Simulation summary

crystal; space group; theory; remark; result; observed
LiFeO2; Immm, orthorhombic; r²SCAN+U; -; ΔHf -1.64 eV atom⁻¹; LiFeO2 (cubic, Fm-3m): formation enthalpy -1.993 eV/atom (298 K)
ZrTa4W3C8; R-3m, rhombohedral; DFT (r2SCAN); -; "density ρ 13.80 g/cc; E_hull (compound itself excluded from the hull) 168 meV atom⁻¹; cohesive energy of the solid 8.03 eV atom⁻¹; density of states at the Fermi level 0.31 per eV per atom"; -
Cl6O7; C2, monoclinic; r²SCAN+D4; -; volume per atom 19.5 A^3/atom; -
AuPTe; P21; r²SCAN+rVV10; -; calculated band gap 0.59 eV; -
Rb2Al2H3; C2/m, monoclinic; hybrid DFT (HSE06); -; calculated direct band gap 1.02 eV; -
LiCo2F6; P42/mnm, tetragonal; DFT (r2SCAN); the magnetic order is undecided; "max. atomic moment 2.89 Bohr magnetons; magnetisation μ0M 0.85 T"; -
Cu2MgSiTe4; I-42m, tetragonal; HSEsol; -; ΔHf -0.40 eV atom⁻¹; -
Na4HgP2; R-3m, rhombohedral; DFT (PBE); -; volume per atom 26.8 A^3/atom; volume 26.32 Å³/atom (diffraction)